According to r²SCAN+rVV10, rhombohedral PbZn4Sn3O12 [R3, no. 146] has a volume of 11.4 Å³/atom.
According to HSE06+D3, hexagonal KPb2(CO3)2F [P63/mmc, no. 194] has a theoretical band gap of 4.44 eV. As measured, it has a band gap of 3.9 eV (UV-vis absorption edge).
At the r2SCAN level, the (210) surface of La3PbB [Pm-3m] shows a surface energy of 0.92 J/m2.
According to r2SCAN, rhombohedral sodium thioarsenate [R3c, no. 161] has an energy of formation of -0.92 eV/atom.